Relaxed structures from a DFT study of interstitial Mo in PbS (Fm-3m)

They can include metastable forms and reference structures, such as a clean host or a free molecule. Learned potentials proposed many of the starting structures, and made any amorphous part.

A periodic cell (MoPb27S27, charge +4, atomic moments summing to 1.7 μB), relaxed in r2SCAN+rVV10:
55
Lattice="8.9129 0 -8.9129 0 8.9129 -8.9129 8.9129 8.9129 0" pbc="T T T"
Pb 14.867 14.866 -17.818
S 8.885 8.899 -14.828
S 11.875 12.071 -14.844
S 14.653 14.706 -14.639
Mo 13.355 13.163 -13.399
S 12.1 14.693 -12.069
S 9.03 5.912 -11.87
S 11.897 8.835 -11.874
Pb 8.908 8.878 -11.882
S 8.923 11.866 -11.859
S 14.832 12.137 -11.883
Pb 14.886 8.907 -11.83
S 5.96 9.091 -11.845
Pb 8.905 14.87 -11.848
Pb 6.202 6.236 -11.588
Pb 11.612 11.572 -11.616
S 11.901 5.905 -9.003
Pb 5.938 2.934 -8.857
S 8.908 2.955 -8.898
Pb 8.899 5.906 -8.909
S 2.975 8.901 -8.919
Pb 5.922 8.877 -8.898
S 8.91 8.883 -8.892
Pb 11.866 8.866 -8.928
S 14.843 8.905 -8.862
Pb 17.806 8.897 -8.91
Pb 8.899 11.85 -8.912
S 5.949 11.857 -8.878
S 11.867 11.855 -8.922
S 8.913 14.817 -8.882
Pb 11.838 14.855 -8.914
S 5.93 5.907 -8.774
Pb 11.579 6.232 -6.207
Pb 6.196 11.562 -6.197
S 2.86 6.033 -6.032
Pb 2.902 8.888 -5.988
Pb 8.894 14.857 -5.964
S 5.899 2.901 -5.907
Pb 8.839 2.93 -5.948
Pb 5.904 5.923 -5.92
S 8.79 5.905 -5.899
S 5.932 8.844 -5.911
Pb 8.877 8.867 -5.939
Pb 14.816 8.909 -5.924
S 11.859 9.055 -5.946
S 8.878 11.85 -5.943
Pb 11.873 11.882 -5.931
Pb 0.036 2.933 -2.951
S 2.983 2.892 -2.993
Pb 5.921 2.983 -2.973
Pb 2.965 5.924 -2.978
S 8.942 8.91 -2.961
Pb 11.881 8.904 -2.985
S 6.055 6.075 -2.848
Pb 2.938 2.928 -0.054

A periodic cell (MoPb27S27, charge +2), relaxed in r2SCAN+rVV10 with forces of up to 0.14 eV/Å left:
55
Lattice="8.9129 0 -8.9129 0 8.9129 -8.9129 8.9129 8.9129 0" pbc="T T T"
Pb 14.874 14.837 -17.783
Pb 17.779 14.836 -14.872
Pb 14.874 17.765 -14.883
S 8.931 8.896 -14.845
S 12.038 12.034 -14.761
S 14.624 14.442 -14.635
Mo 12.955 13.341 -12.981
S 14.733 12.07 -12.028
Pb 8.906 2.987 -11.882
S 9.044 5.977 -11.892
S 11.959 8.781 -11.923
Pb 8.885 8.912 -11.882
S 5.988 9.037 -11.915
S 8.777 11.927 -11.888
S 11.873 14.96 -11.833
Pb 6.22 6.185 -11.748
Pb 11.528 11.457 -11.561
S 11.914 5.966 -9.007
S 5.952 11.866 -9.042
S 8.921 2.954 -8.917
Pb 11.882 2.981 -8.907
Pb 8.892 5.928 -8.896
S 2.985 8.911 -8.935
Pb 5.939 8.882 -8.903
S 8.908 8.883 -8.902
Pb 11.877 8.905 -8.898
S 14.847 8.897 -8.925
Pb 14.878 11.83 -8.887
Pb 8.894 11.868 -8.895
S 8.952 14.808 -8.933
Pb 2.958 5.922 -8.839
S 5.958 5.91 -8.846
S 11.893 11.906 -8.809
Pb 11.722 6.188 -6.212
S 6.055 2.715 -6.054
Pb 6.116 11.71 -6.123
Pb 8.886 2.919 -5.969
Pb 5.953 5.876 -5.954
S 2.801 6.056 -5.979
Pb 2.943 8.891 -5.977
S 11.921 9.012 -5.97
S 9.042 11.867 -5.952
Pb 2.966 2.987 -5.917
S 8.832 5.912 -5.942
S 5.943 8.665 -5.942
Pb 8.886 8.883 -5.945
Pb 5.904 3.001 -2.982
Pb 3.035 5.879 -3.03
Pb 8.845 5.928 -2.958
Pb 5.97 8.898 -2.953
S 8.957 8.926 -2.98
Pb 2.92 0.103 -2.939
S 2.895 2.958 -2.908
S 6.009 6.083 -2.805
Pb 8.919 8.912 -0.015

A periodic cell (MoPb27S27, charge +2, atomic moments summing to 1.8 μB), relaxed in r2SCAN+rVV10 with forces of up to 0.25 eV/Å left:
55
Lattice="8.9129 0 -8.9129 0 8.9129 -8.9129 8.9129 8.9129 0" pbc="T T T"
Pb 8.889 11.813 -14.89
Pb 14.855 17.737 -14.87
S 8.931 8.879 -14.845
S 12.059 11.976 -14.787
S 14.729 14.562 -14.716
Mo 13.056 13.533 -13.132
S 14.757 12.05 -12.073
S 9.008 5.936 -11.901
Pb 8.884 8.904 -11.906
S 11.926 8.856 -11.897
S 5.975 8.994 -11.894
S 8.835 11.889 -11.887
Pb 17.807 11.878 -11.887
S 11.865 15.033 -11.798
Pb 6.208 6.167 -11.609
Pb 11.589 11.565 -11.597
S 11.941 5.938 -8.954
S 5.94 11.851 -9.031
S 8.929 2.962 -8.926
Pb 8.89 5.927 -8.901
S 2.983 8.909 -8.911
Pb 5.929 8.901 -8.895
S 8.92 8.897 -8.905
Pb 11.886 8.898 -8.907
S 14.864 8.883 -8.915
Pb 14.879 11.813 -8.901
Pb 2.966 11.874 -8.908
Pb 8.886 11.866 -8.897
S 11.896 11.875 -8.851
Pb 5.944 14.822 -8.885
S 8.948 14.825 -8.927
Pb 8.905 17.793 -8.923
Pb 2.938 5.929 -8.838
S 5.959 5.898 -8.802
Pb 11.574 6.176 -6.231
Pb 6.126 11.702 -6.104
S 6.039 2.77 -6.039
S 11.906 8.95 -5.963
Pb 8.874 14.818 -5.953
Pb 2.979 2.977 -5.927
Pb 5.901 5.876 -5.91
S 8.81 5.898 -5.932
S 2.884 5.978 -5.927
S 5.947 8.721 -5.939
Pb 2.96 8.883 -5.946
Pb 8.874 8.894 -5.95
S 9.051 11.844 -5.939
Pb 2.942 0.096 -2.963
Pb 5.915 2.979 -2.98
Pb 2.97 5.931 -2.977
Pb 8.837 5.93 -2.972
Pb 5.936 8.895 -2.972
S 8.942 8.909 -2.967
S 2.922 3.002 -2.939
S 5.969 6.024 -2.862

A periodic cell (MoPb27S27, charge +2, atomic moments summing to 3.1 μB), relaxed in r2SCAN+rVV10:
55
Lattice="8.9129 0 -8.9129 0 8.9129 -8.9129 8.9129 8.9129 0" pbc="T T T"
Pb 8.915 11.837 -14.888
S 12.019 11.978 -14.904
Pb 14.855 17.785 -14.864
S 8.93 8.899 -14.845
S 14.717 14.643 -14.72
Mo 13.171 13.439 -13.205
S 14.891 12.007 -12
S 9.02 5.931 -11.882
Pb 8.893 8.886 -11.89
S 5.966 9.017 -11.889
S 11.887 8.973 -11.869
S 8.937 11.855 -11.853
S 11.91 15.026 -11.883
Pb 6.201 6.154 -11.625
Pb 11.626 11.628 -11.633
S 11.905 5.93 -9.017
S 5.943 11.864 -9
S 8.911 2.969 -8.905
Pb 8.9 5.93 -8.904
S 2.98 8.9 -8.908
Pb 5.938 8.901 -8.899
S 8.921 8.9 -8.9
Pb 11.88 8.882 -8.908
S 14.859 8.898 -8.917
Pb 14.884 11.839 -8.924
Pb 8.88 11.867 -8.889
S 11.862 11.85 -8.943
Pb 5.94 14.843 -8.917
S 8.928 14.844 -8.912
Pb 11.864 14.866 -8.914
Pb 8.906 17.805 -8.922
S 5.96 5.919 -8.821
Pb 11.602 6.147 -6.209
Pb 6.12 11.66 -6.122
S 6.014 2.832 -6.005
S 2.89 6.011 -5.985
Pb 2.952 8.921 -5.984
S 11.899 8.999 -5.951
Pb 2.976 2.986 -5.931
Pb 5.91 5.883 -5.918
S 8.809 5.92 -5.938
S 5.95 8.763 -5.944
Pb 8.881 8.896 -5.948
S 9.009 11.865 -5.939
Pb 8.913 14.84 -5.95
Pb 2.969 0.057 -2.979
Pb 5.928 2.989 -2.984
S 3.02 3.065 -3.022
Pb 3.001 5.934 -3.006
Pb 8.908 5.954 -2.957
Pb 5.972 8.927 -2.961
S 8.928 8.902 -2.967
Pb 8.915 11.876 -2.975
S 5.998 6.027 -2.89
Pb 2.971 2.961 -0.014

A periodic cell (MoPb27S27), relaxed in r2SCAN+rVV10 with forces of up to 0.29 eV/Å left:
55
Lattice="8.9129 0 -8.9129 0 8.9129 -8.9129 8.9129 8.9129 0" pbc="T T T"
Pb 11.914 11.908 -17.79
S 8.922 8.898 -14.862
Pb 8.902 11.818 -14.906
Pb 17.764 14.823 -14.868
Pb 14.83 17.687 -14.855
S 12.133 11.972 -14.798
S 14.661 14.562 -14.696
Mo 12.953 13.742 -13.018
S 14.738 12.03 -12.141
S 9.134 5.977 -11.939
Pb 8.906 8.911 -11.925
S 11.974 8.893 -11.926
S 6.012 8.971 -11.925
S 8.783 11.892 -11.913
Pb 17.799 11.921 -11.914
Pb 11.652 11.649 -11.7
S 11.893 15.241 -11.724
Pb 6.205 6.029 -11.588
S 5.977 11.832 -9.104
S 12.035 5.971 -9.035
S 9.016 14.79 -8.954
Pb 8.944 17.787 -8.957
S 8.938 2.919 -8.924
Pb 8.903 5.919 -8.92
S 2.993 8.923 -8.936
Pb 5.933 8.886 -8.919
S 8.921 8.864 -8.907
Pb 11.917 8.909 -8.916
S 14.881 8.894 -8.93
Pb 14.89 11.817 -8.917
Pb 8.926 11.874 -8.941
Pb 5.969 14.818 -8.875
Pb 2.964 5.914 -8.81
S 11.931 11.888 -8.825
S 5.998 5.89 -8.738
Pb 11.502 6.034 -6.219
S 6.102 2.732 -6.104
Pb 6.06 11.76 -6.077
S 2.794 6.029 -5.963
S 5.949 8.705 -5.961
Pb 2.981 8.947 -5.965
Pb 8.886 8.897 -5.957
S 11.909 8.935 -5.979
S 9.101 11.848 -5.962
Pb 2.988 2.982 -5.934
Pb 5.835 5.854 -5.876
S 8.662 5.909 -5.942
Pb 2.968 0.195 -3.003
Pb 5.918 2.985 -3.007
Pb 8.867 5.914 -3.02
Pb 3.033 5.957 -3.007
Pb 5.962 8.94 -2.996
S 8.974 8.929 -2.986
S 2.891 3.063 -2.909
S 6.07 6.053 -2.82

A periodic cell (MoPb27S27, atomic moments summing to 1.8 μB), relaxed in r2SCAN+rVV10 with forces of up to 0.13 eV/Å left:
55
Lattice="8.9129 0 -8.9129 0 8.9129 -8.9129 8.9129 8.9129 0" pbc="T T T"
Pb 8.923 11.834 -14.904
S 12.088 11.972 -14.91
Pb 17.778 14.823 -14.861
Pb 14.843 17.719 -14.864
S 8.95 8.913 -14.848
S 14.681 14.593 -14.698
Mo 12.997 13.574 -13.104
S 14.853 12.029 -12.068
S 9.143 5.959 -11.9
Pb 8.87 8.858 -11.909
S 5.984 9.028 -11.92
S 11.923 9.012 -11.874
Pb 17.804 11.905 -11.907
S 8.862 11.857 -11.844
S 11.921 15.18 -11.796
Pb 6.167 6.075 -11.64
Pb 11.602 11.666 -11.642
S 11.987 5.943 -9.067
S 5.952 11.825 -9.057
S 8.918 2.947 -8.903
Pb 2.975 5.922 -8.888
Pb 8.904 5.928 -8.916
S 2.984 8.91 -8.908
Pb 5.935 8.867 -8.909
S 8.924 8.895 -8.896
Pb 11.894 8.854 -8.898
S 14.874 8.896 -8.931
S 11.876 11.844 -8.917
Pb 14.897 11.835 -8.947
Pb 2.998 11.886 -8.912
Pb 8.873 11.866 -8.884
Pb 5.947 14.817 -8.883
S 8.987 14.819 -8.933
Pb 8.919 17.779 -8.941
S 5.988 5.892 -8.742
Pb 11.531 6.095 -6.191
S 6.081 2.749 -6.07
Pb 6.077 11.755 -6.08
S 2.786 6.027 -6.007
S 5.96 8.735 -5.958
Pb 2.967 8.923 -5.986
Pb 8.859 8.872 -5.959
Pb 2.979 3.005 -5.93
Pb 5.848 5.837 -5.872
S 8.681 5.912 -5.926
S 11.933 8.986 -5.947
S 9.068 11.85 -5.938
Pb 2.968 0.131 -2.993
Pb 5.92 3.01 -3.009
S 2.979 3.091 -3.001
Pb 3.053 5.933 -3.043
Pb 8.911 5.927 -2.987
Pb 5.97 8.932 -2.985
S 8.961 8.927 -2.964
S 6.094 6.063 -2.807

A periodic cell (MoPb27S27, charge +6), relaxed in r2SCAN+rVV10:
55
Lattice="8.9129 0 -8.9129 0 8.9129 -8.9129 8.9129 8.9129 0" pbc="T T T"
S 8.887 8.915 -14.846
S 12.046 12.108 -14.698
S 14.641 14.696 -14.655
Mo 13.368 13.326 -13.373
S 12.094 14.696 -12.084
S 14.7 12.116 -12.037
S 9.027 5.938 -11.898
S 11.9 8.805 -11.899
Pb 8.931 8.912 -11.883
S 5.956 9.052 -11.869
S 8.874 11.906 -11.887
Pb 5.98 11.874 -11.847
Pb 11.56 11.52 -11.567
Pb 6.291 6.32 -11.535
S 11.906 5.931 -9.016
S 5.938 11.903 -8.954
S 8.914 2.956 -8.913
Pb 8.917 5.943 -8.906
Pb 2.937 5.959 -8.889
S 2.982 8.911 -8.943
Pb 5.941 8.908 -8.896
S 8.912 8.884 -8.914
Pb 11.888 8.902 -8.93
S 14.843 8.916 -8.882
Pb 8.912 11.897 -8.915
S 11.89 11.895 -8.877
S 8.917 14.828 -8.911
Pb 8.912 17.803 -8.915
Pb 5.981 2.926 -8.847
S 5.927 5.935 -8.809
Pb 11.531 6.31 -6.293
Pb 6.26 11.521 -6.265
S 5.986 2.878 -5.986
Pb 8.843 2.928 -5.981
Pb 0.021 5.963 -5.976
S 2.87 6.046 -6.037
Pb 2.92 8.859 -5.993
S 11.869 9.04 -5.958
Pb 11.845 11.861 -5.985
Pb 5.944 0.004 -5.945
Pb 5.95 5.933 -5.949
S 8.804 5.934 -5.921
S 5.93 8.805 -5.924
Pb 8.897 8.9 -5.939
S 8.952 11.895 -5.937
Pb 2.968 0.005 -2.97
Pb 2.97 5.933 -2.962
S 8.94 8.919 -2.984
Pb 0.066 2.925 -2.933
S 2.926 2.879 -2.93
Pb 8.883 5.97 -2.943
S 6.047 6.058 -2.874
Pb 5.987 8.869 -2.926
Pb 2.93 2.924 -0.07
Pb 5.973 5.967 -0.028

A periodic cell (MoPb27S27, charge +1, atomic moments summing to 2.6 μB), relaxed in r2SCAN+rVV10:
55
Lattice="8.9129 0 -8.9129 0 8.9129 -8.9129 8.9129 8.9129 0" pbc="T T T"
Pb 8.902 11.817 -14.883
S 12.028 11.961 -14.89
Pb 14.829 17.736 -14.855
S 8.936 8.885 -14.834
S 14.697 14.633 -14.698
Mo 13.08 13.522 -13.175
S 14.856 12.005 -12.016
S 9.032 5.928 -11.878
Pb 8.87 8.863 -11.897
Pb 14.861 8.917 -11.878
S 5.973 9.011 -11.888
S 11.895 8.976 -11.856
Pb 17.79 11.88 -11.883
Pb 8.889 14.831 -11.87
S 8.907 11.841 -11.848
S 11.907 15.099 -11.844
Pb 6.18 6.128 -11.585
Pb 11.614 11.629 -11.624
S 11.947 5.921 -9.042
S 5.934 11.826 -9.002
S 8.912 2.959 -8.901
Pb 8.896 5.92 -8.895
S 2.979 8.899 -8.9
Pb 5.925 8.875 -8.887
S 8.922 8.904 -8.89
Pb 11.876 8.855 -8.893
S 14.864 8.89 -8.913
S 11.866 11.834 -8.922
Pb 14.878 11.823 -8.92
Pb 2.967 11.869 -8.906
Pb 8.868 11.854 -8.877
Pb 5.938 14.819 -8.892
S 8.943 14.834 -8.9
Pb 11.868 14.833 -8.893
Pb 8.897 17.777 -8.918
S 5.953 5.894 -8.77
Pb 11.529 6.125 -6.212
Pb 6.102 11.709 -6.086
S 6.021 2.786 -6.013
S 2.847 5.99 -5.988
Pb 2.948 8.899 -5.971
Pb 2.97 2.971 -5.928
Pb 5.875 5.86 -5.892
S 8.737 5.89 -5.891
S 5.965 8.767 -5.944
Pb 8.863 8.868 -5.95
S 11.914 8.984 -5.942
S 9.022 11.823 -5.928
Pb 8.882 14.809 -5.938
Pb 2.96 0.077 -2.992
Pb 5.924 2.982 -2.981
S 2.997 3.063 -3.004
Pb 2.985 5.933 -3.001
S 8.935 8.904 -2.953
S 6.006 6.022 -2.85

A periodic cell (MoPb27S27, charge +1, atomic moments summing to 3.8 μB), relaxed in r2SCAN+rVV10:
55
Lattice="8.9129 0 -8.9129 0 8.9129 -8.9129 8.9129 8.9129 0" pbc="T T T"
Pb 11.851 8.909 -14.868
Pb 8.906 11.848 -14.852
Pb 14.835 17.791 -14.867
S 8.921 8.893 -14.822
S 11.895 11.913 -14.835
S 14.873 14.804 -14.842
Mo 13.294 13.525 -13.416
S 11.876 8.826 -11.856
Pb 8.896 8.894 -11.887
Pb 14.841 8.921 -11.873
S 5.946 9.023 -11.859
S 8.847 11.841 -11.861
Pb 17.808 11.861 -11.856
S 14.8 12.001 -11.924
Pb 8.891 14.845 -11.861
Pb 11.859 17.8 -11.882
S 8.988 5.914 -11.839
S 11.879 14.823 -11.845
Pb 11.683 11.662 -11.67
Pb 6.167 6.157 -11.643
S 11.921 5.913 -9
S 5.941 11.843 -8.958
S 8.903 2.964 -8.895
Pb 8.893 5.924 -8.91
S 2.977 8.888 -8.885
Pb 5.913 8.893 -8.912
S 8.921 8.903 -8.879
Pb 11.872 8.89 -8.931
S 14.867 8.894 -8.892
Pb 17.804 8.895 -8.909
Pb 2.953 11.851 -8.9
Pb 8.909 11.869 -8.897
Pb 14.86 11.855 -8.914
S 8.929 14.846 -8.874
Pb 11.855 14.837 -8.901
S 5.965 5.911 -8.822
S 11.878 11.839 -8.845
Pb 11.571 6.163 -6.235
Pb 6.128 11.665 -6.123
S 5.958 2.882 -5.963
S 2.934 5.974 -5.953
Pb 8.904 14.837 -5.95
Pb 2.97 2.971 -5.919
Pb 5.893 5.886 -5.91
S 8.802 5.916 -5.881
S 5.95 8.816 -5.925
Pb 8.871 8.888 -5.935
S 11.885 8.971 -5.918
S 8.963 11.842 -5.921
Pb 5.914 2.988 -2.978
Pb 2.983 5.889 -2.993
S 2.932 2.896 -2.944
S 5.975 6.029 -2.922
S 8.913 8.895 -2.939
Pb 5.941 5.936 -0.004

A periodic cell (MoPb27S27, charge +3, atomic moments summing to 2.4 μB), relaxed in r2SCAN+rVV10:
55
Lattice="8.9129 0 -8.9129 0 8.9129 -8.9129 8.9129 8.9129 0" pbc="T T T"
Pb 8.889 11.856 -14.854
S 8.911 8.9 -14.823
Pb 11.843 8.887 -14.848
S 14.931 14.942 -14.752
S 11.858 11.896 -14.642
Mo 13.44 13.448 -13.626
S 14.683 12.122 -11.974
S 12.01 14.597 -11.975
S 8.997 5.905 -11.866
S 11.892 8.737 -11.859
Pb 8.894 8.898 -11.888
Pb 14.839 8.915 -11.864
Pb 17.808 11.838 -11.852
S 8.81 11.856 -11.874
Pb 8.899 14.844 -11.864
Pb 11.842 17.766 -11.869
S 5.941 9.025 -11.846
Pb 11.674 11.645 -11.664
Pb 6.17 6.152 -11.598
Pb 5.922 2.96 -8.879
S 8.908 2.96 -8.894
Pb 8.879 5.924 -8.95
S 11.861 5.941 -8.926
S 2.975 8.895 -8.876
Pb 5.906 8.893 -8.939
S 8.918 8.891 -8.884
Pb 11.847 8.906 -8.947
S 14.846 8.894 -8.862
Pb 17.788 8.893 -8.922
Pb 2.92 11.828 -8.91
S 5.952 11.857 -8.921
Pb 8.909 11.861 -8.934
S 8.908 14.828 -8.876
Pb 11.86 14.828 -8.912
S 5.924 5.917 -8.779
S 11.884 11.877 -8.778
Pb 11.587 6.185 -6.213
Pb 6.188 11.596 -6.204
S 2.998 5.938 -5.964
Pb 8.886 8.903 -5.95
Pb 8.922 14.854 -5.96
Pb 5.922 0.028 -5.945
S 5.915 3.002 -5.946
Pb 5.889 5.925 -5.929
S 8.927 5.945 -5.921
S 5.95 8.912 -5.916
S 11.858 8.904 -5.932
S 8.895 11.856 -5.942
Pb 11.868 11.884 -5.934
Pb 5.928 2.971 -2.974
Pb 2.957 5.894 -2.986
S 8.918 8.881 -2.95
S 2.886 2.813 -2.871
S 6.017 6.06 -2.902
Pb 5.939 5.949 -0.015

A periodic cell (MoPb27S27, charge +5, atomic moments summing to 0.8 μB), relaxed in r2SCAN+rVV10 with forces of up to 0.20 eV/Å left:
55
Lattice="8.9129 0 -8.9129 0 8.9129 -8.9129 8.9129 8.9129 0" pbc="T T T"
S 8.888 8.913 -14.846
S 11.928 12.179 -14.818
S 14.642 14.655 -14.653
Mo 13.37 13.197 -13.37
S 12.099 14.656 -12.086
S 9.032 5.91 -11.899
S 11.898 8.821 -11.895
Pb 8.925 8.897 -11.882
S 5.955 9.109 -11.868
S 8.921 11.878 -11.882
S 14.815 12.176 -11.921
Pb 6.262 6.293 -11.566
Pb 11.587 11.538 -11.592
S 11.905 5.901 -9.025
S 8.914 2.96 -8.912
Pb 8.916 5.949 -8.911
Pb 2.943 5.963 -8.895
S 2.981 8.91 -8.942
Pb 5.944 8.898 -8.902
S 8.912 8.891 -8.914
Pb 11.884 8.893 -8.924
S 14.843 8.915 -8.887
S 5.944 11.877 -8.903
Pb 8.91 11.873 -8.915
S 11.884 11.871 -8.924
S 8.917 14.817 -8.91
Pb 8.912 17.801 -8.914
Pb 5.969 2.931 -8.834
S 5.927 5.906 -8.8
Pb 11.566 6.294 -6.259
Pb 6.236 11.538 -6.239
Pb 8.826 2.932 -5.972
Pb 0.017 5.965 -5.971
S 2.862 6.072 -6.046
Pb 2.92 8.887 -5.993
S 11.869 9.104 -5.959
Pb 11.871 11.897 -5.954
Pb 5.93 0.003 -5.934
S 5.943 2.881 -5.943
Pb 5.936 5.945 -5.937
S 8.795 5.904 -5.922
S 5.933 8.822 -5.927
Pb 8.902 8.893 -5.943
S 8.903 11.871 -5.943
Pb 2.979 0.004 -2.983
S 2.968 2.881 -2.971
Pb 5.951 2.993 -2.962
Pb 2.979 5.943 -2.977
S 8.938 8.919 -2.983
Pb 0.079 2.936 -2.945
Pb 8.895 5.969 -2.941
S 6.053 6.078 -2.867
Pb 5.992 8.89 -2.923
Pb 2.941 2.928 -0.088
Pb 5.971 5.965 -0.021

A periodic cell (MoPb27S27, atomic moments summing to 1.7 μB), relaxed in r2SCAN+rVV10 with forces of up to 0.17 eV/Å left:
55
Lattice="8.9129 0 -8.9129 0 8.9129 -8.9129 8.9129 8.9129 0" pbc="T T T"
S 15.023 14.522 -14.982
Pb 11.817 8.915 -14.892
S 8.699 9.113 -14.873
S 11.979 11.996 -14.815
Pb 14.186 17.151 -14.321
S 8.935 5.972 -11.876
Pb 11.863 5.98 -11.923
Pb 8.902 8.946 -11.901
S 11.944 8.918 -11.861
S 8.974 11.926 -11.857
Pb 11.856 11.877 -11.911
S 14.912 11.967 -11.92
Pb 14.805 14.824 -11.912
S 11.889 14.817 -11.813
S 6.083 9.069 -11.708
Pb 14.814 12.016 -9.097
S 6.01 5.922 -8.953
Pb 8.935 5.959 -8.993
S 14.776 8.723 -9.031
S 3.1 8.944 -8.961
S 8.975 8.93 -8.952
Pb 8.925 11.895 -8.958
Pb 5.926 14.738 -8.961
S 8.994 3.022 -8.903
S 11.931 5.955 -8.852
Pb 0.117 8.944 -8.929
Pb 5.953 8.899 -8.892
Pb 11.846 8.949 -8.908
S 6.015 11.844 -8.92
S 11.952 11.939 -8.892
S 8.957 14.873 -8.921
Pb 11.843 14.871 -8.949
Mo 6.689 0.85 -7.135
Pb 8.99 3.096 -5.971
Pb 5.869 5.91 -5.979
Pb 11.782 5.931 -5.971
Pb 8.792 8.95 -5.968
S 11.528 9.136 -5.982
Pb 5.936 11.777 -6.004
Pb 11.854 11.922 -5.986
Pb 8.888 14.873 -6.01
S 6.088 2.839 -5.909
S 2.998 6.026 -5.897
S 8.947 6.075 -5.934
S 5.715 8.743 -5.901
S 8.999 12.031 -5.915
Pb 0.021 3.017 -3.018
S 3.018 2.972 -2.951
Pb 5.941 2.958 -3.008
S 5.984 5.998 -3.006
Pb 8.877 5.959 -2.992
Pb 5.93 8.889 -3.038
S 8.965 8.95 -2.975
Pb 11.805 8.903 -2.948
Pb 2.962 2.998 -0.069

A periodic cell (MoPb27S27, atomic moments summing to 1.9 μB), relaxed in r2SCAN+rVV10 with forces of up to 0.13 eV/Å left:
55
Lattice="8.9129 0 -8.9129 0 8.9129 -8.9129 8.9129 8.9129 0" pbc="T T T"
Pb 9.634 9.453 -17.115
S 14.822 14.812 -14.984
S 11.868 11.962 -14.869
Pb 14.853 17.787 -14.867
Pb 8.889 5.959 -14.781
Pb 11.974 8.939 -14.77
Pb 8.947 11.907 -14.755
Pb 11.899 14.848 -14.848
S 8.72 8.869 -14.53
S 5.809 8.881 -12.023
S 14.78 11.877 -11.964
S 8.798 5.944 -11.878
S 11.752 8.89 -11.936
S 8.836 11.908 -11.905
Pb 11.895 11.882 -11.851
S 11.757 14.818 -11.917
Pb 14.815 14.821 -11.925
Pb 11.879 17.786 -11.895
Pb 8.897 2.99 -11.817
Pb 8.876 8.895 -11.774
S 3.305 8.865 -9.114
S 15.016 8.979 -9.094
S 8.824 3.171 -8.985
S 5.932 5.931 -9.034
Pb 6.059 8.894 -8.957
S 5.918 11.899 -8.994
S 11.857 11.889 -8.951
Pb 6 2.985 -8.937
S 11.832 5.905 -8.938
Pb 3.038 5.959 -8.943
Pb 8.928 5.964 -8.892
Pb 11.927 8.925 -8.868
Pb 3.07 11.911 -8.88
Pb 8.998 11.863 -8.821
S 8.98 14.799 -8.826
S 9.08 8.984 -8.748
S 5.891 8.883 -6.082
S 5.906 2.954 -6.016
Pb 5.899 5.898 -5.977
S 8.883 5.902 -5.97
S 2.93 6.02 -5.974
S 11.826 8.981 -6.004
S 8.875 11.889 -5.957
Pb 2.993 2.99 -5.925
Pb 8.96 8.925 -5.897
Pb 5.975 11.88 -5.939
Pb 8.867 5.801 -3.117
S 5.808 5.884 -3.11
Pb 5.813 8.911 -3.107
Pb 5.891 2.918 -3.026
S 2.901 2.96 -3.009
Pb 2.941 5.9 -3.012
S 8.743 8.995 -2.808
Mo 8.064 7.801 -0.857
Pb 5.787 5.805 -0.052

A periodic cell (MoPb27S27), relaxed in r2SCAN+rVV10:
55
Lattice="8.9129 0 -8.9129 0 8.9129 -8.9129 8.9129 8.9129 0" pbc="T T T"
S 15.053 14.477 -14.97
S 8.725 8.941 -14.907
Pb 11.83 8.935 -14.885
S 12 11.989 -14.834
Pb 14.155 17.123 -14.28
S 14.9 11.966 -11.971
S 8.922 5.978 -11.892
Pb 11.865 5.983 -11.925
Pb 8.894 8.938 -11.873
S 11.901 8.902 -11.85
Pb 14.821 8.917 -11.901
S 8.96 11.94 -11.917
Pb 11.852 11.885 -11.912
Pb 14.796 14.843 -11.907
S 11.879 14.805 -11.828
S 6.036 9.055 -11.602
Pb 14.866 11.998 -9.088
Pb 8.934 5.977 -9.001
S 9.025 8.914 -9.021
S 6 11.908 -8.978
Pb 8.931 11.906 -9.002
S 8.988 3.015 -8.948
S 6.006 5.954 -8.936
S 11.939 5.963 -8.862
Pb 5.918 8.919 -8.851
Pb 11.863 8.936 -8.916
S 14.898 8.858 -8.885
S 3.062 8.952 -8.925
S 11.951 11.926 -8.908
Pb 5.943 14.781 -8.935
S 8.963 14.852 -8.933
Pb 11.845 14.858 -8.943
Mo 6.749 0.85 -6.867
S 6.077 2.911 -6.006
Pb 9.027 3.108 -6.031
Pb 11.795 5.948 -5.955
Pb 5.87 5.961 -5.952
S 8.948 6.016 -5.951
Pb 8.762 8.947 -5.972
S 11.486 9.108 -5.989
Pb 5.945 11.777 -6.024
Pb 11.853 11.904 -5.993
S 9.014 11.967 -5.961
Pb 8.897 14.815 -6.011
S 3.01 6.02 -5.922
S 5.712 8.752 -5.803
S 8.941 8.973 -3.072
S 3.015 2.944 -2.967
Pb 5.928 2.96 -3.007
S 5.975 5.988 -2.969
Pb 8.867 5.957 -2.997
Pb 11.802 8.905 -2.956
Pb 8.92 11.935 -3.044
Pb 0.04 0.068 -0.094
Pb 2.984 3.011 -0.074
